According to PBEsol, a neutral Ge vacancy in La3Pt3Ge (space group P-1) (28-atom cell) has a density of electronic states g(E) within roughly 0.4 eV on either side of the Fermi level of 0.732 states/eV per atom.
According to PBEsol, Hf_Al (site 2 of 2) in D022 Al3V (1 out of 27) has a density of electronic states g(E) within roughly 0.4 eV on either side of the Fermi level of 0.389 states/eV per atom.
According to r2SCAN, V_Al (q = 0) (site 2 of 4) in Al8CaSr3 (space group Cm, no. 8) (36-atom simulation cell) has a density of electronic states g(E) within roughly 0.4 eV on either side of the Fermi level of 0.468 states/eV per atom.
According to r2SCAN, beta-YbLaS3 (remark: doubtful) has a density of electronic states g(E) within roughly 0.4 eV on either side of the Fermi level of 2.595 states/eV per atom.
According to HISS, a neutral Ni-on-Zr antisite in ZrNiInSe3 (space group Cmcm) (36-atom cell) has a density of electronic states g(E) within roughly 0.4 eV on either side of the Fermi level of 0.348 states/eV per atom.
At the SOGGA level, Ga_Sb in Bi2Hf4SbP (space group P-3m1, no. 164) (1 out of 4) shows a density of electronic states g(E) within roughly 0.4 eV on either side of the Fermi level of 0.415 states/eV per atom.
At the r2SCAN+SOC level, RhIrTiMg (space group F-43m, no. 216) shows a density of electronic states g(E) within roughly 0.4 eV on either side of the Fermi level of 0.210 states/eV per atom.
At the PBEsol level, AlB2-type MnB2 shows a density of electronic states g(E) within roughly 0.4 eV on either side of the Fermi level of 0.269 states/eV per atom and a maximum site-projected spin moment of 2.135 Bohr magnetons. Measurements on MnB2 (P6/mmm) find an ordered moment of 2.6 μB (powder, for Mn, neutron diffraction).
According to r2SCAN+rVV10, Sn_Si (q = 0) (site 1 of 2) in Sn3Si2 (space group Imma, no. 74) (30-atom simulation cell) has a density of electronic states g(E) within roughly 0.4 eV on either side of the Fermi level of 0.077 states/eV per atom.
At the PBEsol level, CoRaTeO6 (space group P312, no. 149) shows a density of electronic states g(E) within roughly 0.4 eV on either side of the Fermi level of 0.399 states/eV per atom, a spin polarization around the Fermi energy of -80.95 % and a maximum site-projected spin moment of 0.711 Bohr magnetons.
At the PBEsol level, Nb_Hf (q = 0) in NbHf4N4 (space group I4/m, no. 87) (36-atom simulation cell) shows a density of electronic states g(E) within roughly 0.4 eV on either side of the Fermi level of 0.331 states/eV per atom.
At the r2SCAN level, Cd_In (site 2 of 3) in In3B3P5As (space group P3m1, no. 156) (1 out of 9) shows a density of electronic states g(E) within roughly 0.4 eV on either side of the Fermi level of 0.108 states/eV per atom.
At the r2SCAN level, Ga_Cu in Cu2CaO3 (space group Pmmn, no. 59) (1 out of 16) shows a density of electronic states g(E) within roughly 0.4 eV on either side of the Fermi level of 0.286 states/eV per atom.
According to PBEsol, Au_Ag in Cu2AgSbSe4 (space group I-42m, no. 121) (1 out of 4) has a density of electronic states g(E) within roughly 0.4 eV on either side of the Fermi level of 0.345 states/eV per atom.
According to PBEsol, Nb_Hf (site 2 of 4) in Hf7C3 (space group R-3m, no. 166) (1 out of 28) has a density of electronic states g(E) within roughly 0.4 eV on either side of the Fermi level of 0.587 states/eV per atom.
According to HSE06, Zn_Al in AlCoRuTa (space group F-43m, no. 216) (1 out of 8) has a density of electronic states g(E) within roughly 0.4 eV on either side of the Fermi level of 0.247 states/eV per atom, a spin polarization around the Fermi energy of 98.59 %, a net spin magnetic moment per cell of 7 Bohr magnetons and a maximum site-projected spin moment of 1.509 Bohr magnetons.
At the HSE06 level, Cl_S in AgPt2S4 (space group I4_1/amd, no. 141) (1 out of 16) shows a density of electronic states g(E) within roughly 0.4 eV on either side of the Fermi level of 0.162 states/eV per atom.
According to r2SCAN, Cu_Co (site 4 of 4) in Co8MoNb3 (space group P3m1, no. 156) (x_Cu = 12.5%) has a density of electronic states g(E) within roughly 0.4 eV on either side of the Fermi level of 0.969 states/eV per atom, a spin polarization around the Fermi energy of -19.73 %, a net spin magnetic moment per cell of 13.44 Bohr magnetons and a maximum site-projected spin moment of 1.848 Bohr magnetons.
At the rev-vdW-DF2 level, ZrHfSe2Te2 (space group P3m1, no. 156) shows a density of electronic states g(E) within roughly 0.4 eV on either side of the Fermi level of 0.247 states/eV per atom.
According to r2SCAN-L, Nb5Si3 (space group Fmmm, no. 69) has a density of electronic states g(E) within roughly 0.4 eV on either side of the Fermi level of 0.409 states/eV per atom.
At the r2SCAN level, V_Si (q = 0) in CoWZrSi2 (space group I-4m2, no. 119) (25-atom simulation cell) shows a density of electronic states g(E) within roughly 0.4 eV on either side of the Fermi level of 0.689 states/eV per atom, a spin polarization around the Fermi energy of -11.74 %, a net spin magnetic moment per cell of 5.136 Bohr magnetons and a maximum site-projected spin moment of 1.102 Bohr magnetons.
According to PBEsol, Au substituting for Rh in V4Rh4Co (space group I4/mmm) (1 in 12) has a density of electronic states g(E) within roughly 0.4 eV on either side of the Fermi level of 1.111 states/eV per atom.
According to r2SCAN+SOC, Si_P in Al2PAs (space group C2/m, no. 12) (1 out of 12) has a density of electronic states g(E) within roughly 0.4 eV on either side of the Fermi level of 0.214 states/eV per atom.
According to PBEsol, a Br-for-As substitution in B8 aluminum arsenide (1 out of 24) has a density of electronic states g(E) within roughly 0.4 eV on either side of the Fermi level of 0.188 states/eV per atom.